Th3P4-type Ti3N4 (space group I-43d) was studied in PET-OMat-S (machine-learned potential), where its K$_0$ equals 147 GPa. As measured, it has a bulk modulus of 290 GPa (X-ray P-V equation of state in a diamond anvil cell).
As$_4$CdSn$_2$Zn (space group I$\bar{4}$, No. 82) (at 4.5 GPa) was studied in r2SCAN0, where its theoretical direct band gap equals 1.689 eV.
Within HSE06, SrCu2Sn2 (space group C2/m) (+2% uniaxial strain along [001], other dimensions held) is found to have an electronic density of states near the Fermi level (within about 0.2 eV) of 0.304 states/eV per atom, an elastic strain energy of 4.073 meV atom⁻¹ and a uniaxial stress (tension positive) of 2.807 GPa.
Within r2SCAN+D3(BJ), S$_2$Se$_4$Sn$_2$Ti (space group P$\bar{3}$m1, No. 164) (+3% biaxial strain in the (0001) plane) is found to have a volume of 25 A^3/atom.
Within HSE06, Re$_4$S$_4$Se$_3$Te (space group R3m, No. 160) is found to have a ΔH$_f$ of -0.5 eV atom⁻¹.
IrNaS$_2$ (space group P$\bar{3}$m1, No. 164) was studied in r2SCAN+D3(BJ)-ATM, where its frequency of the lowest Γ-point optical mode (negative values denote imaginary frequencies) equals 130.8 cm⁻¹, its orientationally averaged electronic relative permittivity ε$_r$,∞ equals 8.516 and its static refractive index n(0) averaged over directions equals 2.918.
SSiTe (space group R$\bar{3}$m, No. 166) (-0.75% biaxial strain in the (0001) plane) was studied in rVV10 (remark: without LO-TO splitting), where its highest phonon wavenumber at q = 0 (without LO–TO splitting) equals 403 cm⁻¹.
Within PET-OMat-S (machine-learned potential), HfTa$_2$W$_3$ (space group P$\bar{3}$m1, No. 164) is found to have a ΔH$_f$ of 0.0 eV atom⁻¹.
CuMgO2 (space group Cmme) (+3% uniaxial deformation along [010], cell otherwise fixed) was studied in HSE06 (remark: without LO-TO splitting), where its highest phonon wavenumber at q = 0 (without LO–TO splitting) equals 521 cm⁻¹.
Nb2IrAl3 (space group P63/mmc) was studied in r2SCAN, where its ΔH$_f$ equals -0.7 eV atom⁻¹.
LaNiPdTi$_2$ (space group I4mm, No. 107) was studied in MS-B86bl, where its electronic density of states near the Fermi level (within about 0.2 eV) equals 0.901 states/eV per atom.
GeO$_8$SiTi$_2$ (space group I$\bar{4}$m2, No. 119) (on the lattice of Sn2SiGeO8) was studied in r2SCAN+D3(BJ)-ATM, where its frequency of the lowest Γ-point optical mode (negative values denote imaginary frequencies) equals -64.36 cm⁻¹, its orientationally averaged electronic relative permittivity ε$_r$,∞ equals 5.775, its static refractive index n(0) averaged over directions equals 2.403 and its signed birefringence (n$_ε$ − n$_ω$) equals 0.014.